Simulation summary

- Fe9Al2Si [P-3m1]: DFT (PBEsol) electronic DOS in a window of about ±0.4 eV centered on the Fermi energy 0.744 states/eV per atom, spin polarization P close to the Fermi level -29.59 %, largest local spin magnetic moment μ_spin 2.273 μB
- ScS4 [P4/mcc]: r2SCAN meta-GGA (remark: doubtful) electronic DOS in a window of about ±0.2 eV centered on the Fermi energy 0.275 states/eV per atom
- CaFeSi2O6 [C2/c], spins ferromagnetic: HSE06 hybrid DFT largest local spin magnetic moment μ_spin 3.697 μB
- La4FeCuCo2Ge8 [Cm], under an applied pressure of 5 GPa: vdW-DF2 electronic DOS in a window of about ±0.4 eV centered on the Fermi energy 0.560 states/eV per atom
- Mg2HfGeO6 [R3], +1.2% strain applied along the [0001] axis: MN12-SX calculated energy gap 5.80 eV
- BaMnNiAs2 [I-4m2], FM configuration: HSE06 hybrid DFT magnetic moment 0.60 μ_B/atom
- Cd2OSe [I-42d], under an applied pressure of 2 GPa: DFT-LDA calculated energy gap 0.00 eV
- Ti3Co5Al2 [P4/mmm], +2.4% biaxial strain in the (001) plane, other dimensions held: PET-OMat-S (machine-learned potential) E_strained − E_unstrained 15.94 meV atom⁻¹, average of the two in-plane principal stresses (tension taken as positive) 7.996 GPa
- LiCa5Cd5Sn [Imm2]: MACE-MPA-0 (machine-learned potential) heat of formation -0.38 eV atom⁻¹
- PtNi [P213]: HSE06 hybrid DFT electronic DOS in a window of about ±0.2 eV centered on the Fermi energy 0.296 states/eV per atom, spin polarization P close to the Fermi level -31.43 %, largest local spin magnetic moment μ_spin 1.423 μB; vs experiment: Ni0.5Pt0.5 (alloy, Fm-3m): ordered moment 0.28 μB (for Ni, magnetic diffuse neutron scattering)
- Mn5Rh [Cmmm]: r2SCAN meta-GGA volumetric mass density 7.355 g cm⁻³, mean nearest-neighbour (NN) spacing 2.686 angstrom, cell length a 3.909 angstrom, lattice parameter b 11.18 angstrom, unit-cell parameter c 3.900 angstrom, average of the 12 shortest interatomic distances from the Rh site 2.714 angstrom
- Ti4MoCo [Cmmm]: DFT (PBEsol) electronic DOS in a window of about ±0.2 eV centered on the Fermi energy 1.377 states/eV per atom, arithmetic mean of the Voigt and Reuss shear moduli 55.47 GPa, E_VRH 148.4 GPa, Poisson's ratio from the Hill-averaged bulk and shear moduli 0.338, longitudinal wave speed cL in a polycrystal 5.896 km/s, transverse elastic wave velocity in the polycrystal 2.920 km/s
- TiMoWO9 [P4mm]: DFT-LDA (remark: doubtful: it includes the strain energy of another functional's geometry) heat of formation -2.27 eV atom⁻¹
- Rb2AgBr7 [I4/mmm]: M06-SX calculated energy gap 1.60 eV
- HP-clinoenstatite MgSiO3, +2% equibiaxial strain in (100): DD-RSH-CAM (remark: doubtful) absorption edge at α = 10 μm⁻¹ 10.14 eV
- K2Se5 [C2/m], under an applied pressure of 1 GPa: r2SCAN meta-GGA V/N 27.9 Å³ per atom
- C3H7PO2 [P-1], under an applied pressure of 4 GPa: rVV10 reciprocal of the direction-averaged inverse hole effective mass 1.713 mₑ
- In3BP2Sb2 [Cm]: PET-MAD-S 1.6+D3(BJ) (machine-learned potential) heat of formation 0.05 eV atom⁻¹
- LaFeCuAl5 [Imm2], +2.25% [001]/[010] shear strain: r2SCAN meta-GGA mean nearest-neighbour (NN) spacing 2.482 angstrom, shortest La–neighbor distance in the first coordination shell 3.223 angstrom, longest La–neighbour distance in the first coordination sphere 3.630 angstrom
- VB2F8 [C2/m]: r2SCAN+D3(BJ) cell length a 9.380 angstrom, lattice parameter b 5.679 angstrom, unit-cell parameter c 4.856 angstrom, volumetric mass density 2.953 g cm⁻³, mean nearest-neighbour (NN) spacing 1.460 angstrom, angle β between the conventional lattice vectors a and c 102.6 °
- C10H8N2Se2 [P21/c]: DD-r2SCANH calculated minimum vertical band gap 4.420 eV
- Ca2Pb4Se3S3 [P2/m]: HSE06 hybrid DFT heat of formation -1.12 eV atom⁻¹
- HfAg [P4/nmm], +0.75% [100]/[001] shear strain: DFT (PBEsol) optical reflectivity at a wavelength of 589 nm 56.37 %, 589 nm refractive index 3.825, extinction coefficient κ (λ = 589 nm) 3.433, 193 nm refractive index 1.800, extinction coefficient κ (λ = 193 nm) 1.940
- Pt2MoTeSe5 [Cm]: r2SCAN meta-GGA (remark: doubtful: it relaxed to a cell whose proportions differ from the given one's by over 8%) heat of formation -0.36 eV atom⁻¹